Simulation summary

tetragonal BaNi$_2$As$_2$, (001) plane strained biaxially by +1.5% by PBEsol → cell parameter a 4.148 Å, c lattice constant 11.40 Å, density 6.851 g cm⁻³, average nearest-neighbour interatomic distance 2.559 Å, min. Ba–1NN distance 3.419 Å, d$_{max}$ from Ba to its first coordination shell 3.525 Å; vs experiment: unstrained BaNi2As2 (ThCr2Si2 type, I4/mmm): a = 4.136, c = 11.66 Å (single crystal, 200 K, single-crystal neutron diffraction)
Ba$_2$Cu$_2$PSb in #187 by PBEsol → cell parameter a 4.347 Å, c lattice constant 9.364 Å, density 6.008 g cm⁻³, average nearest-neighbour interatomic distance 2.784 Å, min. Cu–1NN distance 2.510 Å, d$_{max}$ from Cu to its first coordination shell 2.510 Å
Cs$_2$SeBr$_6$ in #225, under uniaxial strain of -1.2% in the [111] direction by PBEsol → cell parameter a 10.65 Å, density 4.528 g cm⁻³, average nearest-neighbour interatomic distance 2.837 Å, min. Br–1NN distance 2.577 Å, d$_{max}$ from Br to its first coordination shell 2.577 Å, average strain perpendicular to the loading direction 0.274 %
GeCr$_2$SiTe$_6$ in #146 by rVV10 → cell parameter a 6.939 Å, c lattice constant 20.66 Å, density 5.611 g cm⁻³, average nearest-neighbour interatomic distance 2.597 Å
GaB$_7$N$_4$P$_4$ in #25 by PBE+D3(BJ) → cell parameter a 5.888 Å, b 6.598 Å, c lattice constant 5.122 Å, density 2.715 g cm⁻³, average nearest-neighbour interatomic distance 1.597 Å, min. B–1NN distance 1.440 Å
ordered Ga$_{0.5}$Al$_{0.5}$Sb in #156 by LDA → cell parameter a 4.295 Å, c lattice constant 7.084 Å, density 4.991 g cm⁻³, average nearest-neighbour interatomic distance 2.634 Å
copper cadmium arsenide CuCd$_4$As$_3$ in #187, at 1 gigapascals by PBEsol → cell parameter a 4.702 Å, c lattice constant 8.687 Å, density 7.369 g cm⁻³, average nearest-neighbour interatomic distance 2.720 Å, min. As–1NN distance 2.576 Å, d$_{max}$ from As to its first coordination shell 3.056 Å
Mn-Fe-Co compound MnFe$_5$Co in #8 by PBE → cell parameter a 8.516 Å, b 4.007 Å, c lattice constant 4.713 Å, density 8.158 g cm⁻³, average nearest-neighbour interatomic distance 2.448 Å, conventional-cell β 95.77 °
magnesium cobalt oxide MgCo$_2$O$_4$ in #59, (100) plane strained biaxially by -2.4% by r2SCAN → cell parameter a 5.621 Å, b 9.691 Å, c lattice constant 4.697 Å, density 5.352 g cm⁻³, average nearest-neighbour interatomic distance 1.896 Å, min. Mg–1NN distance 1.999 Å
Pb$_3$S$_2$Te in #139, under uniaxial strain of -1.5% in the [001] direction by LDA → cell parameter a 4.286 Å, c lattice constant 17.75 Å, density 8.284 g cm⁻³, average nearest-neighbour interatomic distance 2.884 Å, min. Pb–1NN distance 2.835 Å, d$_{max}$ from Pb to its first coordination shell 3.104 Å
Ta2NbCo9 in P-3m1, at 7.5 GPa by r2SCAN → cell parameter a 5.048 Å, c lattice constant 6.184 Å, density 11.99 g cm⁻³, average nearest-neighbour interatomic distance 2.523 Å, min. Nb–1NN distance 2.522 Å, d$_{max}$ from Nb to its first coordination shell 2.524 Å
Fe2AlB2 in Cmmm, +1% biaxial strain in the (100) plane by PBE → cell parameter a 2.897 Å, b 11.13 Å, c lattice constant 2.881 Å, density 5.729 g cm⁻³, average nearest-neighbour interatomic distance 2.016 Å, min. Al–1NN distance 2.297 Å; vs experiment: Fe2AlB2 (Cmmm): a = 2.917, b = 11.033, c = 2.866 Å (single crystal, 293 K, single-crystal X-ray diffraction, on the paper's own axes)
tantalum titanium silicide TaTi$_3$Si$_4$ in #47, (001) plane strained biaxially by +1.5% by r2SCAN → cell parameter a 3.633 Å, b 4.442 Å, c lattice constant 7.442 Å, density 6.040 g cm⁻³, average nearest-neighbour interatomic distance 2.594 Å, min. Ta–1NN distance 2.623 Å
gallium vanadium telluride GaVTe$_4$ in #10, under uniaxial strain of -1.5% in the [001] direction by PBE+D3(BJ) → cell parameter a 6.342 Å, b 3.383 Å, c lattice constant 7.163 Å, density 6.855 g cm⁻³, average nearest-neighbour interatomic distance 2.711 Å, min. V–1NN distance 2.675 Å
VO$_2$(R) by PBEsol → cell parameter a 4.536 Å, c lattice constant 2.803 Å, density 4.775 g cm⁻³, average nearest-neighbour interatomic distance 1.905 Å; vs experiment: a = 4.554, c = 2.856 Å (rutile, high-temperature metallic phase), density 4.65 g/cm³ (C4 (rutile type))
molybdenum cobalt boride MoCo$_2$B$_4$ in #71, (010) plane strained biaxially by -1.5% by PBEsol → cell parameter a 2.961 Å, b 3.068 Å, c lattice constant 12.18 Å, density 7.715 g cm⁻³, average nearest-neighbour interatomic distance 1.900 Å, min. B–1NN distance 1.757 Å; vs experiment: MoCo2B4 (Immm): a = 3.018, b = 3.079, c = 12.57 Å (diffraction, on the paper's own axes)
NbWS$_2$Se$_2$ in #187 by PBE+D3(BJ) → cell parameter a 3.290 Å, c lattice constant 12.27 Å, density 7.199 g cm⁻³, average nearest-neighbour interatomic distance 2.500 Å, min. Nb–1NN distance 2.463 Å, d$_{max}$ from Nb to its first coordination shell 2.463 Å
NbWSe$_2$Te$_2$ in #187 by rev-vdW-DF2 → cell parameter a 3.494 Å, c lattice constant 13.32 Å, density 8.139 g cm⁻³, average nearest-neighbour interatomic distance 2.674 Å, min. Te–1NN distance 2.731 Å, d$_{max}$ from Te to its first coordination shell 2.731 Å
BaMgC$_2$O$_6$ in #166, (10$\bar{1}$0) plane strained biaxially by +2.25% by PBE → cell parameter a 5.060 Å, c lattice constant 17.25 Å, density 3.607 g cm⁻³, average nearest-neighbour interatomic distance 1.542 Å, min. Ba–1NN distance 2.976 Å, d$_{max}$ from Ba to its first coordination shell 3.375 Å; vs experiment: unstrained BaMgC2O6 (R-3m): a = 5.022, c = 16.752 Å (X-ray diffraction); unstrained BaMgC2O6 (norsethite, R32): density 3.74 g/cm³ (single crystal, natural)
anti-Ruddlesden–Popper Ca$_4$Bi$_2$O, under uniaxial strain of -3% in the [001] direction by PBEsol → cell parameter a 4.730 Å, c lattice constant 15.87 Å, density 5.557 g cm⁻³, average nearest-neighbour interatomic distance 2.640 Å, min. Bi–1NN distance 3.132 Å, d$_{max}$ from Bi to its first coordination shell 3.360 Å; vs experiment: unstrained Ca4Bi2O (I4/mmm): a = 4.719 Å
GeSi$_2$N$_4$ in #6 by PBEsol → cell parameter a 7.739 Å, b 2.967 Å, c lattice constant 7.768 Å, density 3.961 g cm⁻³, average nearest-neighbour interatomic distance 1.749 Å, conventional-cell β 119.7 °
strontium aluminum hafnium oxide SrAl$_6$HfO$_{12}$ in #5, (001) plane strained biaxially by -1.5% by PBE → cell parameter a 10.21 Å, b 8.995 Å, c lattice constant 5.916 Å, density 4.156 g cm⁻³, average nearest-neighbour interatomic distance 1.809 Å, min. O–1NN distance 1.703 Å
WMo$_3$Se$_2$Te$_6$ in #156, (0001) plane strained biaxially by +1.5% by rev-vdW-DF2 → cell parameter a 3.528 Å, c lattice constant 27.40 Å, density 7.843 g cm⁻³, average nearest-neighbour interatomic distance 2.684 Å, min. Mo–1NN distance 2.582 Å, d$_{max}$ from Mo to its first coordination shell 2.740 Å
Hf$_4$TiSnSi$_2$O$_{16}$ in #115 by LDA → cell parameter a 6.616 Å, c lattice constant 6.222 Å, density 7.272 g cm⁻³, average nearest-neighbour interatomic distance 1.797 Å
Ni-Pb compound NiPb$_2$ in #58 by PBE (remark: doubtful) → cell parameter a 6.241 Å, b 6.444 Å
InGaO3 in Cm, +1.6% uniaxial strain along [001] by PBEsol → cell parameter a 12.07 Å, b 3.172 Å, c lattice constant 6.526 Å, density 6.447 g cm⁻³, average nearest-neighbour interatomic distance 1.958 Å, min. O–1NN distance 1.868 Å
cobalt copper silicide CoCuSi$_2$ in #26, (001) plane strained biaxially by +0.75% by PBEsol → cell parameter a 3.348 Å, b 5.699 Å, c lattice constant 5.150 Å, density 6.038 g cm⁻³, average nearest-neighbour interatomic distance 2.281 Å, min. Co–1NN distance 2.245 Å
gallium scandium nitride GaSc$_5$N$_6$ in #38 by r2SCAN → cell parameter a 4.498 Å, b 3.643 Å, c lattice constant 19.18 Å, density 4.001 g cm⁻³, average nearest-neighbour interatomic distance 2.093 Å, min. Sc–1NN distance 2.065 Å
Bi2S3 in Pnma, -1% uniaxial strain along [010] by PBE+D3(BJ) → cell parameter a 11.16 Å, b 3.937 Å, c lattice constant 10.99 Å, density 7.075 g cm⁻³, average nearest-neighbour interatomic distance 2.687 Å, min. Bi–1NN distance 2.648 Å; vs experiment: Bi2S3 (Pnma): a = 11.322 Å (powder X-ray diffraction, on the paper's own axes); unstrained Bi2S3 (bismuthinite, Pnma): density 6.81 g/cm³ (calculated from cell, X-ray)
Pt2SbAs in P-6m2, -1% biaxial strain in the (0001) plane by PBEsol → cell parameter a 3.993 Å, c lattice constant 5.490 Å, density 12.85 g cm⁻³, average nearest-neighbour interatomic distance 2.674 Å, min. As–1NN distance 2.666 Å, d$_{max}$ from As to its first coordination shell 2.666 Å
trigonal Cs$_3$Sb$_2$Cl$_9$ in #150 by PBEsol → cell parameter a 7.544 Å, c lattice constant 9.233 Å, density 3.508 g cm⁻³, average nearest-neighbour interatomic distance 2.823 Å; vs experiment: a = 7.633, c = 9.345 Å (diffraction)
tin silicide SnSi$_5$ in #11 by r2SCAN → cell parameter a 5.624 Å, b 3.970 Å, c lattice constant 11.94 Å, density 3.228 g cm⁻³, average nearest-neighbour interatomic distance 2.384 Å, conventional-cell β 90.06 °